Simulation summary

We ran PET-OMAD-S (machine-learned potential) on PtPdSi2 in Pmn21, no. 31 and found that its mean atomic volume is 14.7 Å3/atom.
When PtNi3Si4 in Pm (-2.4% biaxial strain in the (001) plane, other dimensions held) is calculated with DFT (PBEsol) (remark: doubtful: the average over energy may be far from the value at the Fermi level itself, and can even change the other way), the density of electronic states g(E) within roughly 0.4 eV on either side of the Fermi level is 0.269 states/eV per atom.
We ran DFT-LDA on ordered Ga0.875Al0.125Sb in Pmm2, no. 25 (-2.4% equibiaxial strain in (001)) and found that its strain energy per atom is 9.816 meV atom⁻¹ and its ⟨σ∥⟩ (tension positive) is -2.434 GPa.
When Ni2GeSi in Pmm2 is calculated with DFT (PBE), the largest Si–ligand distance in the first coordination shell is 2.773 angstrom.
When Ti2NiSn in Ama2, no. 40 is calculated with PET-OMat-S (machine-learned potential), the lowest zone-center optical phonon frequency (negative if imaginary) is 67.77 1/cm.
We ran PET-MAD-S 1.6 (machine-learned potential) on ordered Zr0.2Ti0.4Hf0.4N in R3m, no. 160 and found that its lowest zone-center optical phonon frequency (negative if imaginary) is 90.00 1/cm.
When Pb2TiSnO6 in P4mm, no. 99 (+2.4% equibiaxial strain in (110)) is calculated with DFT (PBE), the electron band mass is 0.51 m0.
We ran DFT (PBE) on HgZnTe2 in P-4m2 and found that its mean atomic volume is 33.0 Å3/atom.
When a sheet of NiSb2Te4 (both in-plane lattice constants changed by +3%) is calculated with DFT (PBE), the density of electronic states g(E) within roughly 0.2 eV on either side of the Fermi level is 0.989 states/eV per atom and the mean normal membrane stress (tension positive) is 2.623 N/m.
When HgGeMgO3 in Pmm2, no. 25 (at a pressure of 12 GPa) is calculated with AM05 (remark: doubtful), the density of electronic states g(E) within roughly 0.4 eV on either side of the Fermi level is 0.053 states/eV per atom.
When LuScTi2O7 in C2, no. 5 is calculated with r2SCAN meta-GGA, the mean atomic volume is 13.7 Å3/atom.
We ran PBE+D3(BJ) on platinum disulphide in P-3m1, no. 164 (under uniaxial strain of +1.6% in the [1-100] direction) (remark: without LO-TO splitting) and found that its highest-frequency Γ mode without LO–TO splitting is 330 1/cm. Experimentally, PtS2 (P-3m1) has a highest zone-centre phonon of 343 cm⁻¹ (film, Raman).
When LiBiHfTiO6 in F-43m, no. 216 (at a pressure of 9 GPa) is calculated with DFT (PBEsol), the theoretical smallest direct gap is 1.507 eV.
We ran rev-vdW-DF2 on WMo2S6 in P3m1, no. 156 and found that its cell parameter a is 3.171 angstrom, its lattice parameter c is 18.45 angstrom, its density ρ is 5.871 g/cm³ and its ⟨dNN⟩ is 2.412 angstrom.
When ordered Sn0.5Ge0.5Se in Pmc21, no. 26 is calculated with HSE06@PBE, the theoretical bandgap energy is 1.15 eV.
We ran DFT (PBE) on O3-lithium cobalt dioxide (-1.5% equibiaxial strain in (11-20)) and found that its electron band mass is 1.60 m0.
When rhombohedral Sb in R-3m (-2.25% uniaxial strain along [1-100]) is calculated with DFT-LDA (remark: doubtful), the density of electronic states g(E) within roughly 0.2 eV on either side of the Fermi level is 0.113 states/eV per atom.
When ordered Cd0.5Hg0.5S0.5Se0.5 in P3m1, no. 156 (-1% equibiaxial strain in (0001)) is calculated with Stillinger-Weber (force field), the mean atomic volume is 26.1 Å3/atom.
We ran DFT (PBE) on cubic perovskite caesium cadmium fluoride in Pm-3m, no. 221 (+1% equibiaxial strain in (111)) and found that its lowest zone-center optical phonon frequency (negative if imaginary) is 69.13 1/cm, its mean electronic dielectric constant ε∞ is 2.605, its directionally averaged long-wavelength refractive index is 1.614 and its birefringence Δn (ne − no) is -0.002.
We ran DFT (PBE) on KLiTe in P4/nmm (+2% biaxial strain in the (001) plane, other dimensions held) and found that its strain energy per atom is 2.720 meV atom⁻¹ and its ⟨σ∥⟩ (tension positive) is 0.864 GPa.
We ran PBE+D3 on a sheet of GaSe and found that its E_vac − E_VBM is 5.42 eV.
When RhPt3Al6 in P3m1, no. 156 is calculated with PET-OMat-S (machine-learned potential), the lowest zone-center optical phonon frequency (negative if imaginary) is 66.79 1/cm.
We ran BLYP on silicon(IV) oxide in P6322, no. 182 and found that its theoretical smallest direct gap is 5.426 eV. Experimentally, SiO2 (P42/mnm) has an optical gap of 8.75 eV (single crystal, 290 K, optical absorption threshold).
We ran DFT (PBE) on TiMoN2 in P3m1 (remark: doubtful: it includes the strain energy of another functional's geometry) and found that its ΔEf is -0.76 eV/atom.